First-principles data

Na2GeN2 [I4/mmm] (+0.75% biaxial strain in the (100) plane) was studied in DFT (PBEsol), where its lowest optical phonon frequency at Γ (imaginary shown as negative) equals 97.14 cm^-1. reidite (ZrSiO<sub>4</sub>) [I4<sub>1</sub>/a] (+2.4% biaxial (001) strain at constant perpendicular cell length) was studied in DFT (PBEsol) (remark: without LO-TO splitting), where its top zone-centre optical mode equals 807 cm^-1. As measured, unstrained ZrSiO4 (I41/a) has a highest zone-centre phonon of 887 cm⁻¹ (298 K, Raman). ZnCdMgS<sub>3</sub> [R3m] (under uniaxial strain of +2% in the [11-20] direction) was studied in hybrid DFT (HSE06), where its theoretical lowest direct bandgap equals 2.828 eV. Li<sub>2</sub>H<sub>6</sub>PtO<sub>6</sub> [P-3] (biaxially strained by -2.25% in the (0001) plane) was studied in r2SCAN+D3(BJ), where its lowest optical phonon frequency at Γ (imaginary shown as negative) equals 185.2 cm^-1. Within PET-MAD-S 1.6 (machine-learned potential), Pd<sub>3</sub>WTi<sub>4</sub> [P4/mmm] is found to have an elastic constant C<sub>44</sub> of 57.85 GPa, a ν (Hill average) of 0.414, a longitudinal wave velocity of the polycrystalline aggregate of 4.540 km/s, a polycrystalline shear wave velocity of 1.742 km/s and a θ<sub>D</sub>^el of 234.8 K. Within DFT (PBEsol), ZnAl<sub>3</sub>Ru<sub>6</sub>Ta<sub>2</sub> [I4mm] (remark: doubtful) is found to have a ΔH<sub>mix</sub> relative to TaRu<sub>3</sub>Al<sub>2</sub> (P4/mmm) and TaRu<sub>3</sub>Zn<sub>2</sub> (P4/mmm) of 6.058 meV/atom. Within r2SCAN+rVV10+SOC, AuPSe<sub>4</sub> [P-1] is found to have a directional harmonic mean hole mass ⟨1/m<sub>h</sub>*⟩⁻¹ of 1.502 m_e. Within DFT-LDA, InPtSi [F-43m] is found to have a formation energy per atom of -0.38 eV atom⁻¹. IrTa [Cmmm] was studied in DFT (r2SCAN), where its lowest optical phonon frequency at Γ (imaginary shown as negative) equals 41.36 cm^-1. Within hybrid DFT (HSE06), Mo<sub>3</sub>RuNb<sub>4</sub> [P4/mmm] (remark: doubtful: it includes the strain energy of another functional's geometry) is found to have a formation energy per atom of -0.24 eV atom⁻¹. RbY2AgS4 [P-6m2] was studied in DFT (r2SCAN), where its volume equals 24.6 Å³ per atom. Within vdW-DF3-opt1, wurtzite InN [P6<sub>3</sub>mc] (strained +3% in shear between [1-100] and [0001]) (remark: without LO-TO splitting) is found to have a top zone-centre optical mode of 560 cm^-1. In the lab, InN (F-43m) shows a highest zone-centre phonon of 457 cm⁻¹ (film, Raman scattering). Bi<sub>3</sub>ScSe<sub>6</sub> [R3m] was studied in mBEEF, where its electron effective mass m* equals 0.22 m_e. Al<sub>4</sub>Zn<sub>3</sub>La<sub>2</sub>Mg [P-4m2] was studied in hybrid DFT (HSE06), where its N(E) within ~0.2 eV of E<sub>F</sub> equals 0.254 states/eV per atom, its shear modulus (VRH average) equals 49.66 GPa, its VRH-averaged elastic modulus E equals 119.7 GPa, its elastic constant C<sub>11</sub> equals 127.4 GPa, its elastic constant C<sub>12</sub> equals 26.38 GPa and its elastic constant C<sub>13</sub> equals 47.62 GPa. SnIn<sub>2</sub>MgN<sub>4</sub> [I-42m] was studied in DFT (r2SCAN), where its formation energy per atom equals -0.28 eV atom⁻¹. Cr<sub>3</sub>N [P-6m2] was studied in DFT (PBEsol), where its volume equals 9.7 Å³ per atom. Within DFT (PBEsol), GaTlCl<sub>2</sub>F<sub>4</sub> [C2/m] is found to have a theoretical bandgap of 1.14 eV. Sn<sub>2</sub>AsS [R-3m] (under uniaxial strain of -2.4% in the [11-20] direction) was studied in PET-OMat-S (machine-learned potential), where its ΔE vs. the undeformed cell equals 2.807 meV/atom and its σ (uniaxial, tension positive) equals -1.504 GPa. Within DFT-LDA, MgTe [F-43m] (under uniaxial strain of +2% in the [001] direction) is found to have a theoretical lowest direct bandgap of 2.132 eV. Experiment gives unstrained MgTe (F-43m) a band gap of 3.5 eV (quoted in the Experimental column of Table 1). BiInLu<sub>2</sub>O<sub>6</sub> [R3] was studied in MACE-MPA-0+D3(BJ) (machine-learned potential), where its shear modulus (VRH average) equals 58.10 GPa, its VRH-averaged elastic modulus E equals 154.1 GPa, its elastic constant C<sub>11</sub> equals 252.2 GPa, its elastic constant C<sub>12</sub> equals 136.3 GPa, its elastic constant C<sub>13</sub> equals 104.2 GPa and its elastic constant C<sub>33</sub> equals 175.1 GPa. AuCaSrAs [F-43m] was studied in PET-OMAD-S (machine-learned potential), where its volume equals 24.7 Å³ per atom. Within hybrid DFT (HSE06), NiVSrAs<sub>2</sub> [I-4m2] is found to have a theoretical bandgap of 0.00 eV. Within DFT (PBEsol), Al<sub>2</sub>Co<sub>5</sub>FeV<sub>4</sub> [I4/mmm] is found to have a formation energy per atom of -0.30 eV atom⁻¹. Within hybrid DFT (HSE06), InTaO4 [I41/a] is found to have a theoretical lowest direct bandgap of 4.379 eV.